First-principles data

When wurtzite GaP (space group P63mc) is calculated with PBEsol (remark: without LO-TO splitting), the maximum zone-center phonon frequency (no LO-TO splitting) is 366 cm⁻¹. As measured, GaP (F-43m) has a highest zone-centre phonon of 366 cm⁻¹ (300 K, infrared reflectivity).